First-principles data

- HfGe3O8 in P2: HSE06 cell length a 4.509 Å, unit-cell parameter b 5.357 Å, unit-cell parameter c 4.880 Å, density ρ 7.394 g/cm3, average distance from each atom to its closest neighbor 1.868 Å
- Cu2CoI4 in Fmm2, +1.5% biaxial strain in the (001) plane: r2SCAN cell length a 8.684 Å, unit-cell parameter b 8.688 Å, unit-cell parameter c 11.58 Å, density ρ 5.274 g/cm3, average distance from each atom to its closest neighbor 2.597 Å, minimum first-shell distance around Cu 2.613 Å
- RaSrCaFeS6 in F-43m, no spin: PBEsol cell length a 9.645 Å, density ρ 4.457 g/cm3, average distance from each atom to its closest neighbor 2.495 Å
- Ag₂SnS₂Te in Cmc2₁: HSE06 cell length a 12.51 Å, unit-cell parameter b 7.428 Å, unit-cell parameter c 7.110 Å, density ρ 5.290 g/cm3, average distance from each atom to its closest neighbor 2.507 Å, minimum first-shell distance around S 2.378 Å
- Nb₃Al₂ in P4/mbm: r2SCAN cell length a 6.992 Å, unit-cell parameter c 3.491 Å, density ρ 6.474 g/cm3, average distance from each atom to its closest neighbor 2.600 Å, minimum first-shell distance around Al 2.485 Å, maximum distance from Al to its first-shell neighbors 2.761 Å
- BaCu2SnS4 in I222: HSE06 cell length a 6.382 Å, unit-cell parameter b 7.472 Å, unit-cell parameter c 8.207 Å, density ρ 4.340 g/cm3, average distance from each atom to its closest neighbor 2.360 Å, minimum first-shell distance around Ba 3.314 Å; vs experiment: BaCu2SnS4 (trigonal, P31): density = 4.532 g/cm³ (directly measured density)
- LaCoGe2 in Cmcm: r2SCAN cell length a 4.317 Å, unit-cell parameter b 16.77 Å, unit-cell parameter c 4.235 Å, density ρ 7.435 g/cm3, average distance from each atom to its closest neighbor 2.542 Å
- Ta₄CrFe₃ in I4/mmm: PBEsol cell length a 4.282 Å, unit-cell parameter c 24.30 Å, density ρ 14.06 g/cm3, average distance from each atom to its closest neighbor 2.620 Å
- VSe in P6₃/mmc: r2SCAN (remark: not the ground state) cell length a 3.789 Å, unit-cell parameter c 6.199 Å, density ρ 5.599 g/cm3, average distance from each atom to its closest neighbor 2.681 Å, minimum first-shell distance around Se 2.681 Å, maximum distance from Se to its first-shell neighbors 2.681 Å; vs experiment: a = 3.66, c = 5.988 Å (powder)
- Mo₃Te₄ in R3̄: r2SCAN cell length a 10.38 Å, unit-cell parameter c 11.90 Å, density ρ 7.159 g/cm3, average distance from each atom to its closest neighbor 2.714 Å, minimum first-shell distance around Te 2.741 Å, maximum distance from Te to its first-shell neighbors 2.894 Å; vs experiment: a = 10.179, c = 11.674 Å (trigonal Chevrel phase, hexagonal setting, diffraction)
- LaYCo in Immm: PBEsol cell length a 3.605 Å, unit-cell parameter b 6.950 Å, unit-cell parameter c 11.78 Å, density ρ 6.453 g/cm3, average distance from each atom to its closest neighbor 2.656 Å
- Pb₃Sb₂O₈ in C2/m: r2SCAN+rVV10 cell length a 10.99 Å, unit-cell parameter b 6.464 Å, unit-cell parameter c 7.973 Å, density ρ 7.943 g/cm3, average distance from each atom to its closest neighbor 2.028 Å, conventional unit-cell parameter β 132.9 degrees; vs experiment: Pb3Sb2O8 (monimolite, Fd-3m): density = 6.58 g/cm³ (293 K)
- rock salt SnSe: PBEsol cell length a 5.947 Å, density ρ 6.242 g/cm3, average distance from each atom to its closest neighbor 2.974 Å, minimum first-shell distance around Se 2.974 Å, maximum distance from Se to its first-shell neighbors 2.974 Å; vs experiment: a = 6.02 Å (cF8); SnSe (Pnma): density = 6.179 g/cm³
- Sn₂PtSe₆ in C2/m, (001) plane strained biaxially by -2%: r2SCAN+rVV10 cell length a 13.45 Å, unit-cell parameter b 3.723 Å, unit-cell parameter c 8.958 Å, density ρ 6.899 g/cm3, average distance from each atom to its closest neighbor 2.595 Å, minimum first-shell distance around Sn 2.684 Å
- Ni₆CuGe in P6̄m2: PBEsol cell length a 4.968 Å, unit-cell parameter c 4.038 Å, density ρ 9.397 g/cm3, average distance from each atom to its closest neighbor 2.464 Å, minimum first-shell distance around Ge 2.484 Å, maximum distance from Ge to its first-shell neighbors 2.489 Å
- C2I4O2Pt2 in C2/c, at 6 GPa: HSE06+D3 cell length a 9.703 Å, unit-cell parameter b 8.343 Å, unit-cell parameter c 11.74 Å, density ρ 7.068 g/cm3, average distance from each atom to its closest neighbor 1.860 Å, minimum first-shell distance around C 1.137 Å
- HfTi₂Pt₄Sb₄ in Ama2: HSE06 cell length a 8.802 Å, unit-cell parameter b 8.800 Å, unit-cell parameter c 12.23 Å, density ρ 10.80 g/cm3, average distance from each atom to its closest neighbor 2.622 Å
- Mg₂Zn₃S₂Te₃ in R3m, under uniaxial strain of -3% in the [11̄00] direction: HSE06 cell length a 4.133 Å, unit-cell parameter c 52.32 Å, density ρ 4.361 g/cm3, average distance from each atom to its closest neighbor 2.488 Å, minimum first-shell distance around S 2.343 Å, maximum distance from S to its first-shell neighbors 2.513 Å
- TiV₂SnS₈ in P2/m: rVV10 cell length a 6.131 Å, unit-cell parameter b 3.442 Å, unit-cell parameter c 11.31 Å, density ρ 3.653 g/cm3, average distance from each atom to its closest neighbor 2.428 Å, conventional unit-cell parameter β 90.05 degrees
- TaV5Rh2 in P-4m2, -1% biaxial strain in the (001) plane: r2SCAN cell length a 4.759 Å, unit-cell parameter c 4.902 Å, density ρ 9.594 g/cm3, average distance from each atom to its closest neighbor 2.464 Å, minimum first-shell distance around Rh 2.659 Å, maximum distance from Rh to its first-shell neighbors 2.766 Å
- In₂Ga₃Al₃N₈ in P3m1: HSE06 cell length a 3.236 Å, unit-cell parameter c 21.14 Å, density ρ 5.473 g/cm3, average distance from each atom to its closest neighbor 1.933 Å
- Hf₄NbN₄ in I4/m, at 10 GPa: r2SCAN cell length a 6.954 Å, unit-cell parameter c 4.481 Å, density ρ 13.23 g/cm3, average distance from each atom to its closest neighbor 2.188 Å, minimum first-shell distance around Hf 2.183 Å, maximum distance from Hf to its first-shell neighbors 2.241 Å
- RuAl₃ in P6₃/mmc, (112̄0) plane strained biaxially by -1%: r2SCAN cell length a 4.181 Å, unit-cell parameter c 7.868 Å, density ρ 5.035 g/cm3, average distance from each atom to its closest neighbor 2.500 Å, minimum first-shell distance around Ru 2.414 Å, maximum distance from Ru to its first-shell neighbors 2.786 Å
- MoReS₄ in P3̄m1, at 1.5 GPa: r2SCAN+D3(BJ) cell length a 3.170 Å, unit-cell parameter c 23.80 Å, density ρ 6.578 g/cm3, average distance from each atom to its closest neighbor 2.390 Å, minimum first-shell distance around Re 2.374 Å, maximum distance from Re to its first-shell neighbors 2.393 Å
- ordered SnSe₀.₅Te₀.₅ in Cm, under uniaxial strain of +1% in the [100] direction: r2SCAN+rVV10 cell length a 12.09 Å, unit-cell parameter b 4.320 Å, unit-cell parameter c 4.630 Å, density ρ 6.098 g/cm3, average distance from each atom to its closest neighbor 2.805 Å, minimum first-shell distance around Te 2.976 Å
- Y₂IrNi₃ in R3̄m: r2SCAN cell length a 5.044 Å, unit-cell parameter c 12.87 Å, density ρ 9.592 g/cm3, average distance from each atom to its closest neighbor 2.682 Å
- Np₂Rh₂Sn in P4/mbm, under uniaxial strain of +3% in the [001] direction: PBEsol cell length a 7.352 Å, unit-cell parameter c 3.675 Å, density ρ 13.35 g/cm3, average distance from each atom to its closest neighbor 2.767 Å, minimum first-shell distance around Rh 2.749 Å, maximum distance from Rh to its first-shell neighbors 2.897 Å
- In₂B₂PAs₃ in Cm, (010) plane strained biaxially by +0.75%: r2SCAN cell length a 13.83 Å, unit-cell parameter b 3.739 Å, unit-cell parameter c 6.805 Å, density ρ 5.288 g/cm3, average distance from each atom to its closest neighbor 2.222 Å, minimum first-shell distance around In 2.514 Å
- Cs2KVCl6 in Fm-3m: r2SCAN cell length a 10.71 Å, density ρ 3.072 g/cm3, average distance from each atom to its closest neighbor 2.727 Å
- Sn2S3Te in P3m1: r2SCAN+rVV10 cell length a 3.762 Å, unit-cell parameter c 12.39 Å, density ρ 5.045 g/cm3, average distance from each atom to its closest neighbor 2.650 Å
- TiRu₂Al in P4/mmm: r2SCAN cell length a 3.035 Å, unit-cell parameter c 6.024 Å, density ρ 8.287 g/cm3, average distance from each atom to its closest neighbor 2.616 Å
- Cl in Cmce, at 3 GPa: HSE06+D3 cell length a 5.962 Å, unit-cell parameter b 4.009 Å, unit-cell parameter c 7.947 Å, density ρ 2.479 g/cm3, average distance from each atom to its closest neighbor 1.970 Å, minimum first-shell distance around Cl 1.970 Å; vs experiment: Cl (Cmce): a = 6.29, b = 4.5, c = 8.21 Å (diffraction, on the paper's own axes); Cl2 (solid, Cmce) at ambient pressure: density = 2.03 g/cm³ (solid state)